DFT results

crystal, symmetry, system, experiment, functional, computed E_g [eV]
3R-CaSi₂, #166, at 4 GPa, "CaSi2 (3-layer polytype, R-3m) at ambient pressure: band gap = 0 eV (metallic, no gap)", optB88-vdW, 0.00
tetragonal ordered Sr₀.₅Ca₀.₅O, #123, -, -, GW (G0W0@PBE), 5.20
tetragonal Sc₂InN₃, #139, -, -, LDA, 0.43
rocksaline MgMoN₂, -, at 16 GPa, -, HSE06@PBE, 1.50
tetragonal PtAu, #123, -, "Au0.5Pt0.5 (alloy): band gap = 0 eV (metallic, no gap)", PBEsol, 0.00
defect chalcopyrite ZnGa2Te4, I-4, on the lattice of CdGa2Te4, "unstrained ZnGa2Te4 (defect chalcopyrite, I-4): band gap = 1.35 eV (298 K, structure assignment uncertain)", PBEsol, 0.97
B1 NbC, -, (001) plane strained biaxially by +0.8%, "unstrained NbC (NaCl type, Fm-3m): band gap = 0 eV (a metal, no gap)", PBEsol, 0.00
rhombohedral GeTe, -, at 1 GPa, GeTe (R3m) at ambient pressure: optical gap = 0.5 eV, HSE06@PBE, 0.71
rock-salt SrTe, Fm-3m, "-3% uniaxial strain along [001], other dimensions held", unstrained SrTe (Fm-3m): smallest direct gap = 3.6 eV (optical spectroscopy), LDA, 1.42
Au3Pb, Pm-3m, -, -, PBEsol+SOC, 0.00
hexagonal diamond Si, #194, (101̄0) plane strained biaxially by +3%, "unstrained Si (4-layer polytype, P63/mmc): band gap = 1.2 eV (optical transmission)", PBE, 0.15
c-BAs, -, "uniaxial strain ∥ [111]: +3.6%, transverse dimensions constant", "unstrained BAs (cubic (zinc blende), F-43m): band gap = 1.82 eV (single crystal, 300 K, UV-visible absorption)", HSE06@PBE, 1.75